At the PET-OMat-S (machine-learned potential) level, PbSnSTe in R3m shows a ΔEf of -0.4 eV/atom.
According to DFT-LDA, As4P3I3 in Cm, #8 (remark: doubtful: it includes the strain energy of another functional's geometry) has a ΔEf of 0.1 eV/atom.
According to GGA-PBE, ZnSiO3 in Cm, #8 (remark: doubtful: it includes the strain energy of another functional's geometry) has a ΔEf of -1.9 eV/atom. In experiments on ZnSiO3 (phase not stated), the formation enthalpy is -294.6 kcal/mol, or -2.555 eV/atom (298 K).
According to DFT-LDA, NaCl-type HfC (remark: doubtful: it includes the strain energy of another functional's geometry) has a ΔEf of -1.0 eV/atom. Measurements on it find a formation enthalpy of -230.3 kJ/mol (B1, 298 K).
At the RPBE level, InGaScAlO6 in R3, #146 (remark: doubtful: it includes the strain energy of another functional's geometry) shows a ΔEf of -2.2 eV/atom.
At the TPSS level, HfTiO4 in P2/c (remark: doubtful: it includes the strain energy of another functional's geometry) shows a ΔEf of -3.3 eV/atom. As measured, HfTiO4 (orthorhombic alpha-PbO2 type, disordered, Pbcn) has a formation enthalpy of -2034 kJ/mol (powder, 298 K, oxide-melt solution calorimetry with tabulated oxide enthalpies).
According to DFT-LDA, WMo3Te3S2Se3 in Pm, #6 (remark: doubtful: it includes the strain energy of another functional's geometry) has a ΔEf of -0.6 eV/atom.
According to GGA-PBEsol, SnPbGe2Se2S2 in P1, #1 has a ΔEf of -0.4 eV/atom.
At the r²SCAN level, Hf3VO8 in C222, #21 (remark: doubtful: it includes the strain energy of another functional's geometry) shows a ΔEf of -3.5 eV/atom.
According to SevenNet-l3i5 (machine-learned potential), an atomically thin sheet of ordered MoS0.75Te1.25 in Pm, #6 (thickness 1 layer) (remark: doubtful: it includes the strain energy of another functional's geometry) has a ΔEf of -0.4 eV/atom.
According to GGA-PBEsol, InGaAl2Se2S4 in Pm, #6 has a ΔEf of -0.7 eV/atom.
According to MACE-MPA-0+D3(BJ) (machine-learned potential), delta-GaSe has a ΔEf of -0.6 eV/atom. Measurements on GaSe (phase not stated) find a formation enthalpy of -38.5 kcal/mol (298 K).
According to r2SCAN+D3(BJ), Ga2TeSe in Cm has a ΔEf of -0.5 eV/atom.
At the GGA-PBE level, CrMoCN in P3m1, #156 (remark: doubtful) shows a ΔEf of -0.2 eV/atom.
According to LAK, TiO2 in P3221 (remark: doubtful: it includes the strain energy of another functional's geometry) has a ΔEf of -3.2 eV/atom. When TiO2 (phase not stated) is measured, the formation enthalpy is -944.7 kJ/mol (298 K).
According to SevenNet-l3i5+D3(BJ) (machine-learned potential), CsRbFCl in P4mm, #99 has a ΔEf of -2.4 eV/atom.
According to GGA-PBEsol, CuInF4 in C2/m, #12 has a ΔEf of -1.9 eV/atom.
According to SevenNet-0 (machine-learned potential), YScIn4Al2N8 in Fmm2 has a ΔEf of -0.5 eV/atom.
According to MACE-MPA-0 (machine-learned potential), α-Ge3N4 has a ΔEf of -0.1 eV/atom. Measurements on Ge3N4 (phase not stated) find a formation enthalpy of -65.3 kJ/mol (298 K).
At the DFT-LDA level, Nb2WMoS8 in P3m1, #156 (remark: doubtful: it includes the strain energy of another functional's geometry) shows a ΔEf of -1.1 eV/atom.
According to PBE+D3(BJ), LiIn2 in P-3m1, #164 (remark: doubtful: it includes the strain energy of another functional's geometry) has a ΔEf of -0.2 eV/atom.
According to GGA-PBEsol, ZrPtSi in Pnma, #62 has a ΔEf of -1.2 eV/atom.
According to GGA-PBEsol, ordered ZnSe0.5Te0.5 in P2, #3 has a ΔEf of -0.4 eV/atom.
According to GGA-PBE, Na4SbVAs4 in I222, #23 has a ΔEf of -0.3 eV/atom.
According to GGA-PBEsol, SrIn2 in P6_3/mmc, #194 has a ΔEf of -0.5 eV/atom.
At the PET-OMAD-S (machine-learned potential) level, SnSb in Pmna, #53 shows a ΔEf of 0.0 eV/atom.
At the GGA-PBE level, Pd5Pt3Ge4Si4 in Cm, #8 shows a ΔEf of -0.5 eV/atom.
According to GGA-PBE, MgCdZn2S4 in P3m1, #156 has a ΔEf of -0.9 eV/atom.
At the PET-OMat-S (machine-learned potential) level, an atomically thin sheet of ordered WTe1.5S0.5 shows a ΔEf of -0.2 eV/atom.
According to SevenNet-0 (machine-learned potential), CoNiPd2Si8 in Pmmm has a ΔEf of -0.3 eV/atom.
According to WC, an atomically thin sheet of GeCrTe3 in R-3, #148 (thickness 1 layer) (remark: doubtful: it includes the strain energy of another functional's geometry) has a ΔEf of -0.1 eV/atom.
At the GGA-PBE level, InGaNAs in P3m1, #156 (remark: doubtful: it includes the strain energy of another functional's geometry) shows a ΔEf of 0.0 eV/atom.